Computed values

crystal	symmetry	case	method	remark	result	observed
ordered AlP0.5Sb0.5	Cm	-	HSE06	-	lattice constant a 13.59 Å; lattice constant b 4.109 Å; lattice constant c 7.134 Å; density 3.499 g/cm³; mean distance to the nearest neighbour 2.448 Å; β of the conventional cell 100.1 °	-
NiWO4	P2/c	-	HSE06	not the ground state	lattice constant a 4.614 Å; lattice constant b 5.675 Å; lattice constant c 4.903 Å; density 7.930 g/cm³; mean distance to the nearest neighbour 1.868 Å; β of the conventional cell 89.99 °	a = 4.599, b = 5.664 Å (monoclinic wolframite, 300 K, powder XRD, on the paper's own axes)
InGaB2N4	I-42m	at 3 GPa	r²SCAN	-	lattice constant a 4.069 Å; lattice constant c 8.807 Å; density 5.971 g/cm³; mean distance to the nearest neighbour 1.743 Å; shortest distance from In to its first shell of neighbours 2.059 Å; longest distance from In to its first shell of neighbours 2.059 Å	-
C2BrNO	P-1	at 4.5 GPa	HSE06+D3	-	lattice constant a 3.648 Å; lattice constant b 6.613 Å; lattice constant c 6.989 Å; density 2.951 g/cm³; mean distance to the nearest neighbour 1.312 Å; shortest distance from O to its first shell of neighbours 1.193 Å	-
V2Al	Cmcm	-	r²SCAN	-	lattice constant a 4.250 Å; lattice constant b 9.386 Å; lattice constant c 4.162 Å; density 5.156 g/cm³; mean distance to the nearest neighbour 2.556 Å; shortest distance from V to its first shell of neighbours 2.538 Å	-
Bi2Te2O7	C2/m	+1% uniaxial strain along [100]	r²SCAN	-	lattice constant a 8.244 Å; lattice constant b 7.828 Å; lattice constant c 5.807 Å; density 7.037 g/cm³; mean distance to the nearest neighbour 2.014 Å; shortest distance from Te to its first shell of neighbours 1.896 Å	-
RuPt2	I4/mmm	-	r²SCAN	-	lattice constant a 2.730 Å; lattice constant c 11.82 Å; density 18.52 g/cm³; mean distance to the nearest neighbour 2.703 Å	-
dehydroxylated pyrophyllite (Al2Si4O11)	-	-	r²SCAN+D3(BJ)	-	lattice constant a 5.180 Å; lattice constant b 5.186 Å; lattice constant c 9.388 Å; density 2.614 g/cm³; mean distance to the nearest neighbour 1.628 Å; shortest distance from Si to its first shell of neighbours 1.608 Å	a = 5.191 Å (powder X-ray diffraction, on the paper's own axes)
YScAu2Ge2	P3m1	(0001) in-plane biaxial strain of -0.8%	r²SCAN	-	lattice constant a 4.339 Å; lattice constant c 7.209 Å; density 9.508 g/cm³; mean distance to the nearest neighbour 2.688 Å; shortest distance from Sc to its first shell of neighbours 2.852 Å; longest distance from Sc to its first shell of neighbours 3.613 Å	-
Y3AlN	Pm-3m	-	r²SCAN	-	lattice constant a 4.769 Å; density 4.711 g/cm³; mean distance to the nearest neighbour 2.582 Å; shortest distance from N to its first shell of neighbours 2.384 Å; longest distance from N to its first shell of neighbours 2.384 Å	-
Au2AgInSb	P3m1	-	r²SCAN	-	lattice constant a 4.312 Å; lattice constant c 6.999 Å; density 10.88 g/cm³; mean distance to the nearest neighbour 2.814 Å	-
ZnAl3	C2/m	-	r²SCAN	-	lattice constant a 9.321 Å; lattice constant b 2.806 Å; lattice constant c 4.862 Å; density 3.881 g/cm³; mean distance to the nearest neighbour 2.796 Å; β of the conventional cell 100.1 °	-
D022 VNi3	I4/mmm	+0.75% biaxial strain in the (001) plane	r²SCAN	-	lattice constant a 3.516 Å; lattice constant c 7.073 Å; density 8.623 g/cm³; mean distance to the nearest neighbour 2.486 Å; shortest distance from Ni to its first shell of neighbours 2.486 Å; longest distance from Ni to its first shell of neighbours 2.493 Å	unstrained VNi3 (TiAl3 type (DO22), I4/mmm): a = 3.55 Å
yuanjiangite (AuSn)	-	(0001) in-plane biaxial strain of +2.4%	r²SCAN	-	lattice constant a 4.463 Å; lattice constant c 5.507 Å; density 11.04 g/cm³; mean distance to the nearest neighbour 2.837 Å; shortest distance from Au to its first shell of neighbours 2.754 Å; longest distance from Au to its first shell of neighbours 2.921 Å	unstrained AuSn (NiAs type, P63/mmc): a = 4.322, c = 5.523 Å (298 K); unstrained AuSn (δ, P63/mmc): density 11700 kg/m³
Hf2ZrTiN4	Pmmm	-	r²SCAN	-	lattice constant a 3.162 Å; lattice constant b 4.482 Å; lattice constant c 6.322 Å; density 10.23 g/cm³; mean distance to the nearest neighbour 2.210 Å	-
VIr	C2/m	-	r²SCAN	-	lattice constant a 3.874 Å; lattice constant b 3.872 Å; lattice constant c 3.638 Å; density 14.80 g/cm³; mean distance to the nearest neighbour 2.656 Å; mean distance from Ir to its 12 nearest neighbours 2.684 Å	-